{"formula": "B2 ZnAu", "sg": "Pm-3m, cubic", "xc": "DFT (r2SCAN)", "remark": "doubtful", "Fermi velocity averaged over the Fermi surface [10⁵ m/s]": 15.51}
{"formula": "NaLaSn2O6", "sg": "Fm-3m", "case": "at 5 GPa", "xc": "DFT (LDA)", "electron effective mass [m0]": 0.25}
{"formula": "C5Si", "sg": "P3m1, trigonal", "case": "under biaxial strain of -1.5% in the (0001) plane", "xc": "PET-OMat-S (machine-learned potential)", "strain energy per atom [meV atom⁻¹]": 7.249, "average in-plane normal stress (+ tensile, − compressive) [GPa]": -10.67}
{"formula": "BeZnS2", "sg": "R3m, rhombohedral", "case": "under biaxial strain of +3% in the (0001) plane", "xc": "MACE-MPA-0 (machine-learned potential)", "strain energy per atom [meV atom⁻¹]": 15.37, "average in-plane normal stress (+ tensile, − compressive) [GPa]": 4.575}
{"formula": "HfZrSe4", "sg": "P2_1/m, monoclinic", "case": "-1% [100] uniaxial strain", "xc": "DFT (r2SCAN)", "remark": "doubtful", "harmonic average of the effective mass of holes over crystal directions [m0]": 0.535}
{"formula": "Li4MnTeO6", "sg": "C2, monoclinic", "xc": "PBE+U", "atomic volume [A^3/atom]": 10.1}
{"formula": "BiTeCl (bismuth tellurochloride)", "sg": "P6_3mc, hexagonal", "xc": "rVV10", "formation energy [eV atom⁻¹]": -0.68, "experiment": "formation enthalpy -165.2 kJ/mol (298 K, from decomposition vapour pressure data)"}
{"formula": "RuPb2TaO6", "sg": "Fm-3m", "case": "-3% biaxial strain in the (111) plane, other dimensions held", "xc": "DFT-PBE", "net spin moment [Bohr magnetons per atom]": 0.10}
{"formula": "In2Ga2PSbAs2", "sg": "C2, monoclinic", "xc": "CHGNet 0.3.0 (machine-learned potential)", "atomic volume [A^3/atom]": 27.0}
{"formula": "NiZnInBi", "sg": "P3m1, trigonal", "case": "+1.5% biaxial strain in (0001), no Poisson relaxation", "xc": "SCAN", "calculated E_gap [eV]": 0.00}
{"formula": "Al6PN5", "sg": "P31m, trigonal", "xc": "DFT-PBEsol", "bulk modulus K [GPa]": 171}
{"formula": "FeCo4", "sg": "C2/m, monoclinic", "case": "+3% [100] uniaxial strain", "xc": "PET-OMat-S (machine-learned potential)", "strain energy per atom [meV atom⁻¹]": 8.020, "uniaxial tensile stress (negative in compression) [GPa]": 7.382}
{"formula": "FeSi-type ruthenium monosilicide", "sg": "P2_13, cubic", "xc": "DFT-PBE", "atomic volume [A^3/atom]": 13.3}
{"formula": "Mg2ZnO3", "sg": "P-3m1, trigonal", "case": "-1.5% axial strain along [0001] at fixed cross-section", "xc": "DFT (r2SCAN)", "static dielectric constant ε0": 12.7}
{"formula": "MoSe2 (molybdenum diselenide)", "case": "nanosheet, strained +1.5% along both in-plane axes", "xc": "DFT (r2SCAN)", "mean NN distance [Å]": 2.544, "thickness t measured between outermost atomic centres [Å]": 3.278, "minimum first-shell distance around Mo [Å]": 2.544, "maximum first-shell bond length around molybdenum [Å]": 2.544}
{"formula": "Cd2MnZnTe4", "sg": "Cm, monoclinic", "xc": "DFT-PBEsol", "atomic volume [A^3/atom]": 31.9}
{"formula": "WO3 (tungsten trioxide)", "sg": "P-42_1m, tetragonal", "case": "+1.5% axial strain along [110] at fixed cross-section", "xc": "r2SCAN+SOC", "calculated smallest valence-to-conduction band gap at the same k-point [eV]": 1.689, "experiment": "unstrained WO3 (P21/c): smallest direct gap 3.5 eV (direct optical gap, photoelectrochemical)"}
{"formula": "SnMgO2", "sg": "P4mm, tetragonal", "case": "under an applied pressure of 2 GPa", "xc": "PBE0@PBE", "calculated smallest valence-to-conduction band gap at the same k-point [eV]": 3.487}
{"formula": "Co6HfZr2Si6", "sg": "C2/m", "case": "+1.5% uniaxial strain along [100]", "xc": "PET-OMat-S (machine-learned potential)", "atomic volume [A^3/atom]": 13.6}
{"formula": "Si", "sg": "C2/m", "xc": "PET-OMat-S (machine-learned potential)", "Debye temperature from elastic wave velocities [K]": 578.2, "experiment": "Si (diamond, Fd-3m): Debye temperature 640 K (300 K)"}
{"formula": "Ag5CuSn2", "sg": "Pmm2, orthorhombic", "xc": "DFT (r2SCAN)", "maximum first-shell bond length around tin [Å]": 3.053}
{"formula": "Sr2WTeO8", "sg": "I-4, tetragonal", "xc": "DFT (r2SCAN)", "density [g cm⁻³]": 5.748, "mean NN distance [Å]": 1.941, "unit-cell parameter a [Å]": 5.459, "cell parameter along the c axis [Å]": 11.91, "average distance from the Sr site to its 8 nearest neighbors [Å]": 2.594}
{"formula": "2H delafossite copper indium oxide", "xc": "hybrid DFT (HSE06)", "calculated smallest valence-to-conduction band gap at the same k-point [eV]": 2.648}
{"formula": "TiNiAl2", "sg": "P3m1, trigonal", "xc": "EAM (force field)", "bulk modulus K [GPa]": 80}
{"formula": "cadmoselite (cadmium selenide)", "case": "+3% [0001] uniaxial strain", "xc": "Stillinger-Weber (force field)", "remark": "without LO-TO splitting", "top zone-centre optical mode [cm⁻¹]": 256}
{"formula": "Ce4MnFe3Si4", "sg": "P-4m2, tetragonal", "xc": "PET-OMat-S (machine-learned potential)", "atomic volume [A^3/atom]": 18.2}
{"formula": "SrSc2ZrO6", "sg": "Pmc2_1, orthorhombic", "xc": "rigid-ion Morse (force field)", "remark": "without LO-TO splitting", "top zone-centre optical mode [cm⁻¹]": 831}
{"formula": "CdMg4S5", "sg": "R3m, rhombohedral", "xc": "DFT-PBEsol", "electron effective mass [m0]": 0.24}
{"formula": "Al2TaNbO8", "sg": "Pnc2", "case": "+1.5% biaxial strain in the (100) plane, other dimensions held", "xc": "HSE06@PBE", "calculated smallest valence-to-conduction band gap at the same k-point [eV]": 4.955}
{"formula": "In3As2Sb", "sg": "Imm2, orthorhombic", "xc": "DFT (r2SCAN)", "unit-cell parameter a [Å]": 4.432, "cell parameter along the b axis [Å]": 13.28, "cell parameter along the c axis [Å]": 6.246, "density [g cm⁻³]": 5.563, "mean NN distance [Å]": 2.675}
{"formula": "Cs2CdPbBr6", "sg": "Fm-3m, cubic", "case": "under biaxial strain of -2% in the (001) plane", "xc": "DFT-PBEsol", "electron effective mass [m0]": 0.26}
{"formula": "B1 titanium carbide", "case": "+2% [001] uniaxial strain", "xc": "MACE-MPA-0 (machine-learned potential)", "lowest zone-centre optic mode frequency (negative when imaginary) [cm⁻¹]": 413.1}